First-principles data

Crystal, Symmetry, measured, Method, Remark, Result
SbBO3, "R3c, No. 161", -, rev-vdW-DF2, -, calculated band gap Eg 3.05 eV
cesium silver scandium sulfide CsAgSc2S4, "R-3m, No. 166", -, r2SCAN+rVV10, -, net magnetization 0.00 μB/atom
cesium rubidium telluride CsRbTe, "F-43m, No. 216", -, r2SCAN+rVV10, -, formation energy from the elements -1.20 eV/atom
lutetium copper scandium sulfide LuCu2ScS4, "Pc, No. 7", -, r²SCAN, -, mean atomic volume 18.7 Å^3/atom
thallium chromium chloride TlCrCl3, "C2/c, No. 15", -, r2SCAN+rVV10, -, mean atomic volume 24.9 Å^3/atom
barium strontium manganese arsenide BaSrMn3As4, "Imm2, No. 44", -, r²SCAN, -, formation energy from the elements -0.94 eV/atom
BaPbC2O6, "Pm, No. 6", -, r2SCAN+rVV10, -, net magnetization 0.00 μB/atom
MgSrGeSe4, "Ama2, No. 40", -, PBE, -, formation energy from the elements -1.08 eV/atom
Cr2Si2O7, "P-31m, No. 162", -, r2SCAN+U, -, formation energy from the elements -2.75 eV/atom
yttrium iridium beryllium boride YIr2BeB, "Fdd2, No. 43", -, PBE, -, formation energy from the elements -0.69 eV/atom
tantalum sulfide Ta3S4, "P63/mmc, No. 194", -, r2SCAN+rVV10, -, net magnetization 0.00 μB/atom
elpasolite FeNaRb2F6, -, -, r2SCAN+U, -, calculated band gap Eg 3.96 eV
LaNi2, P6/mmm, -, PBE, -, ρ 7.31 g/cm3; formation energy with respect to competing phases 19 meV atom⁻¹; cohesive energy of the solid 4.90 eV/atom; D(EF) 1.35 per eV per atom
FeNa2IO6, "R-3, No. 148", -, r²SCAN, -, ρ 4.90 g/cm3; formation energy with respect to competing phases 18 meV atom⁻¹; cohesive energy of the solid 3.72 eV/atom
Al3AsP2, Cmc21, -, G0W0 with the Wannier-Mott model (from r2SCAN), "with the Wannier-Mott model standing in for that equation, estimated for the indirect exciton, with the direct one at 3.18 eV", calculated optical energy gap from BSE on top of G0W0 2.89 eV
LiCu2Ga, Fm-3m, -, r²SCAN, -, formation energy from the elements -0.19 eV/atom
yttrium cobalt manganese oxide Y2CoMnO6, "P21/c, No. 14", -, PBE, -, net magnetization 0.00 μB/atom
BeGeP2, I-42d, -, r2SCAN+rVV10, -, formation energy from the elements -0.34 eV/atom
Na2WO4, P2/c, "Na2WO4 (Fd-3m): volume 13.59 Å³/atom (298 K, diffraction)", PBE, -, mean atomic volume 15.5 Å^3/atom
Li-Sc-Ir compound LiSc2Ir, "Fm-3m, No. 225", -, PBE, -, mean atomic volume 17.5 Å^3/atom
K-Ba-Bi compound KBaBi, "P63/mmc, No. 194", -, PBE, -, mean atomic volume 41.7 Å^3/atom
Li3Mn7Cu3P7, Cm, -, r²SCAN, -, net magnetization 0.00 μB/atom
MoMnO3F3, "P1, No. 1", -, r2SCAN+U, -, maximum local moment m_max 3.29 μ_B; saturation magnetisation μ_0M_s 0.00 T; ferromagnetic stabilization energy relative to the lowest competing magnetic order -3.8 meV per magnetic atom
I, P41212, "I (Cmce): cohesive energy 1.107 eV per atom (atomization enthalpy at 298 K); I2 (orthorhombic, Cmce): density 4.93 g/cm³ (293 K)", PBE, -, ρ 4.38 g/cm3; formation energy with respect to competing phases 13 meV atom⁻¹; cohesive energy of the solid 1.31 eV/atom
rubidium silver vanadium selenide Rb2AgVSe4, "Fddd, No. 70", -, PBE, -, net magnetization 0.00 μB/atom
Li-Mn-Sn compound Li2MnSn, "F-43m, No. 216", -, r²SCAN, -, maximum local moment m_max 4.16 μ_B; saturation magnetisation μ_0M_s 0.00 T; ferromagnetic stabilization energy relative to the lowest competing magnetic order -28 meV per magnetic atom
rhombohedral Mo4GaS8, -, -, PBE, -, ρ 4.98 g/cm3; formation energy with respect to competing phases 41 meV atom⁻¹; cohesive energy of the solid 4.82 eV/atom
La3NdFe4O12, Pm, -, r2SCAN+U, 4f moments left out, net magnetization 0.00 μB/atom
yttrium cobalt germanide Y2CoGe4, "Amm2, No. 38", -, r²SCAN, -, formation energy from the elements -0.65 eV/atom
Hg4OF2, "I-42d, No. 122", -, DD-RSH-CAM with spin-orbit coupling, -, calculated excess of the smallest direct bandgap over the fundamental bandgap at the DD-RSH-CAM level 0.24 eV
NaMnAs, P4/nmm, "density 4.09 g/cm³ (Cu2Sb type, measured density)", PBE, -, ρ 4.23 g/cm3; formation energy with respect to competing phases -103 meV atom⁻¹; cohesive energy of the solid 3.06 eV/atom
GdAlO3 perovskite, Pnma, "ordered moment 6.1 μB (for Gd, below 0.83 of the Néel temperature, neutron diffraction)", r²SCAN, -, maximum local moment m_max 6.86 μ_B; saturation magnetisation μ_0M_s 0.00 T; ferromagnetic stabilization energy relative to the lowest competing magnetic order -2 meV per magnetic atom